Simulation summary

crystal & symmetry & system & theory & remark & result & expt. \\
\hline
tetragonal YTiAl & P4/nmm, #129 & - & WC & - & calculated band gap E_g 0.00 eV & - \\
monoclinic GaNbO4 & C2/m, #12 & (010) in-plane biaxial strain of +1.5% & PET-MAD-S 1.6 (machine-learned potential) & - & volume 12.7 Å3/atom & unstrained GaNbO4 (C2): volume = 12.59 Å³/atom (diffraction) \\
rhombohedral In2Ga3NAs4 & R3m, #160 & (0001) in-plane biaxial strain of +3%, no out-of-plane cell relaxation & r2SCAN+rVV10 & - & strain-induced change in total energy 21.09 meV atom⁻¹; average in-plane normal stress (+ tensile, − compressive) 4.777 GPa & - \\
orthorhombic AlBN2 & Pmn21, #31 & (100) in-plane biaxial strain of +3%, no out-of-plane cell relaxation & HSE06 hybrid DFT & - & calculated lowest direct bandgap 5.955 eV & - \\
rhombohedral LuRhH6 & R-3m, #166 & - & r2SCAN meta-GGA & - & volume 7.9 Å3/atom & - \\
Sn2Se3 & P-3m1 & - & optB88-vdW & doubtful: it includes the strain energy of another functional's geometry & formation energy per atom -0.39 eV/atom & - \\
MgIn2SnO6 & R3 & +1% uniaxial strain along [1-100] & OFR2 & - & calculated lowest direct bandgap 1.952 eV & - \\
orthorhombic AsF3 & Pna21, #33 & - & PET-MAD-S 1.6+D3(BJ) (machine-learned potential) & - & volume 15.4 Å3/atom & - \\
monoclinic NaLaSeS & C2/m, #12 & - & r2SCAN+D3(BJ)-ATM & doubtful: it includes the strain energy of another functional's geometry & energy of mixing ΔE_mix (reference states: NaLaSe2 and NaLaS2, both in space group R-3m) 5.506 meV atom⁻¹ & - \\
rhombohedral Mn3HgS2Se2 & R3m, #160 & - & DFT (PBEsol) & not the ground state & formation energy per atom -0.22 eV/atom & - \\
tetragonal MoAu6Zn & P4/mmm, #123 & - & r2SCAN-L & doubtful: a missing or small moment may come from starting with too little spin, or none & net magnetization 0.00 μB/atom & - \\
monoclinic Ca3SnPb2Te6 & C2/m, #12 & - & r2SCANh+SOC & - & energy of mixing ΔE_mix (reference states: CaSnTe2 and CaPbTe2, both in space group P4/mmm) -0.212 meV atom⁻¹ & - \\
tetragonal Cu2InGaTe4 & I-4, #82 & - & PBEsol+U & - & calculated band gap E_g 0.45 eV & Cu2InGaTe4 (alloy, I-42d): band gap = 1.27 eV (film, optical absorption) \\
η-Mn3N2 & I4/mmm, #139 & (001) in-plane biaxial strain of -1.5% & r2SCAN meta-GGA & doubtful: two programs disagree under PBEsol & average in-plane normal stress (+ tensile, − compressive) -4.630 GPa & - \\
Cs2Au2Te5Se & C2 & - & r2SCAN meta-GGA & - & mass per unit volume 5.877 g cm⁻³; mean nearest-neighbour (NN) spacing 2.841 Å; unit-cell edge length a 7.132 Å; unit-cell parameter b 13.51 Å; c lattice constant 8.323 Å; lattice parameter β (conventional cell) 104.0 degrees & - \\
cubic IrPtCuGa & F-43m, #216 & - & MS0 & - & volume 13.2 Å3/atom & - \\
cubic Cs2KRhF6 & Fm-3m, #225 & - & r2SCAN meta-GGA & - & ε(0) 6.2 & - \\
Cs2LiAlCl6 & Fm-3m & at 1 GPa & evGW0@r2SCAN & - & calculated band gap E_g 7.22 eV & - \\
Sr2SH2 & I4/mmm & - & DFT (PBEsol) & doubtful & hole effective mass (harmonic mean over directions) 1.285 mₑ & - \\
tetragonal Ag2CuIn & P4/mmm, #123 & - & PET-OMAD-S (machine-learned potential) & without LO-TO splitting & highest optical phonon frequency at Γ 173 cm⁻¹ & - \\
Pb3WO6 & C2/m & - & DFT (PBEsol) & - & bulk modulus K 86 GPa & - \\
trigonal LiRuF6 & P312, #149 & (11-20) in-plane biaxial strain of +2% & r2SCAN+D3(BJ) & - & net magnetization 0.38 μB/atom & - \\
cubic MgTiPtCu & F-43m, #216 & - & SOGGA11 & - & volume 15.6 Å3/atom & - \\
InAl2GaP2Sb2 & Pm & - & HISS & - & electron effective mass m* 0.19 mₑ & - \\
Mg2NH & R-3m & - & PBEsol+D3 & doubtful: it includes the strain energy of another functional's geometry & formation energy per atom -0.58 eV/atom & - \\
NbPtS3Se & P3m1 & - & r2SCAN+SOC & - & DOS near E_F (about ±0.2 eV) 0.382 states/eV per atom & - \\
tetragonal ordered Ba0.25Sr0.75S & P4/mmm, #123 & - & DFT-LDA & - & lowest optical phonon frequency at Γ (imaginary shown as negative) 52.96 cm⁻¹ & - \\
rhombohedral Ga4BAs5 & R3m, #160 & [11-20] axis strained uniaxially by +1% & r2SCAN meta-GGA & - & lowest optical phonon frequency at Γ (imaginary shown as negative) 48.85 cm⁻¹ & - \\
trigonal HfTi2SnC4 & P3m1, #156 & - & optB88-vdW & doubtful & hole effective mass (harmonic mean over directions) 0.785 mₑ & - \\
orthorhombic BAl2N3 & Cmc21, #36 & - & DFT (PBEsol) & - & volume 8.7 Å3/atom & - \\
rhombohedral La3FeBi & R3m, #160 & - & DFT (PBEsol) & - & formation energy per atom -0.46 eV/atom & - \\
monoclinic YScAl2N4 & P2/m, #10 & - & PET-MAD-S 1.6 (machine-learned potential) & - & formation energy per atom -1.62 eV/atom & - \\